Calculated properties

Hf$_{2}$ZrSe$_{6}$ (space group R$\bar{3}$); DD-r2SCANH; theoretical direct band gap: 1.921 eV
InGa3BP5 (space group R3m); optPBE-vdW; theoretical direct band gap: 0.227 eV
La$_{2}$Pd$_{2}$O$_{5}$ (space group P4$_{2}$/m), +1.5% shear, axes [001] and [110]; r2SCAN50+SOC; theoretical direct band gap: 6.660 eV
RbKCd$_{2}$P$_{2}$ (space group P$\bar{3}$m1); HSE12; theoretical direct band gap: 1.264 eV
CaCdAsH (space group P6$_{3}$mc), +1.5% uniaxial deformation along [11$\bar{2}$0]; B1WC; theoretical direct band gap: 1.965 eV; energy difference ΔE with respect to the unstrained lattice: 1.147 meV/atom; uniaxial tensile stress (negative in compression): 1.302 GPa
Si4S7O (space group P1), on the lattice of Ge4S7O; GGA-PBEsol; theoretical direct band gap: 2.813 eV
Au2SnSSe2 (space group Cmc21); r²SCAN; theoretical direct band gap: 1.300 eV
Tl$_{2}$Ga$_{2}$Se$_{3}$Te (space group R3m); HSE06+D3(BJ); theoretical direct band gap: 0.478 eV
CaNb$_{2}$O$_{6}$ (space group C2/m); DD-PBE0+SOC; theoretical direct band gap: 6.072 eV
SrO$_{2}$ (space group Cmcm); HSE; theoretical direct band gap: 4.813 eV
CdZnSe$_{2}$ (space group R3m), (0001) biaxial strain, ε$_{∥}$ = +2%, ε$_{⊥}$ = 0; HSE; theoretical direct band gap: 1.622 eV; energy difference ΔE with respect to the unstrained lattice: 7.009 meV/atom; half-trace of the in-plane stress tensor (compression negative): 2.309 GPa [observed: unstrained CdZnSe2 (alloy, F-43m): band gap 2.1 eV (experimental value quoted from Adachi's 2009 compilation)]
Cs$_{3}$Sc$_{2}$AlSb$_{3}$H$_{3}$ (space group R3); LDA; theoretical direct band gap: 1.540 eV